Calculated properties

Task: estimate the optPBE-vdW result for cubic intermetallic MgScPtCu (F$\bar{4}$3m).
Answer: cell volume per atom 16.8 A^3/atom

Q: What does SevenNet-0 (machine-learned potential) give for trigonal GaGeO$_3$ (P$\bar{3}$1m) (-1.2% [11$\bar{2}$0] uniaxial strain)?
A: The cell volume per atom is 13.0 A^3/atom.

Q: What does PET-OMat-S (machine-learned potential) give for Rb2PtSe2 (Immm)?
A: The cell volume per atom is 30.6 A^3/atom.

Task: estimate the PBEsol result for orthorhombic intermetallic WTa$_3$ (Immm).
Answer: cell volume per atom 17.0 A^3/atom

Q: What does r2SCAN give for HfRhPtZn (I-4m2)?
A: The cell volume per atom is 15.5 A^3/atom.

Q: What does r2SCAN give for rhombohedral NaDyS$_2$ (sodium dysprosium sulfide) (R$\bar{3}$m)?
A: The cell volume per atom is 22.6 A^3/atom.

Q: What does MS2 give for cubic W$_2$GeSi (Fm$\bar{3}$m)?
A: The cell volume per atom is 14.4 A^3/atom.

Q: What does HSE06 give for monoclinic CdHgZn$_2$Te$_2$Se$_2$ (P2)?
A: The cell volume per atom is 29.0 A^3/atom.

Q: What does r2SCAN+rVV10 give for PdNb2Se6 (C2/m)?
A: The cell volume per atom is 22.2 A^3/atom.

Q: What does PBEsol give for trigonal CaZn$_7$O$_8$ (calcium zinc oxide) (P3m1) (+2.25% equibiaxial strain in (10$\bar{1}$0))?
A: The cell volume per atom is 12.5 A^3/atom.

Q: What does r2SCAN give for rhombohedral LaAuO$_2$ (lanthanum gold oxide) (R$\bar{3}$m) (P = 12 GPa)?
A: The cell volume per atom is 17.7 A^3/atom.

Q: What does PBEsol give for CaAgSb (F-43m)?
A: The cell volume per atom is 25.3 A^3/atom.
As measured, CaAgSb (Pnma) has a volume of 24.75 Å³/atom (diffraction).

Q: What does rev-vdW-DF2 give for orthorhombic intermetallic Hf$_4$Nb$_4$ZnIn (Cmmm)?
A: The cell volume per atom is 19.6 A^3/atom.

Q: What does PET-OMat-S (machine-learned potential) give for tetragonal SrAg$_2$S$_2$ (strontium silver sulfide) (I4$_1$/amd) (-1% [110] uniaxial strain)?
A: The cell volume per atom is 24.4 A^3/atom.

Task: estimate the LDA result for zinc-blende BeS (F$\bar{4}$3m) (-1% [110] uniaxial strain).
Answer: cell volume per atom 13.8 A^3/atom

Task: estimate the PET-OMat-S+D3(BJ) (machine-learned potential) result for monoclinic GaSCl (P2$_1$/m).
Answer: cell volume per atom 24.0 A^3/atom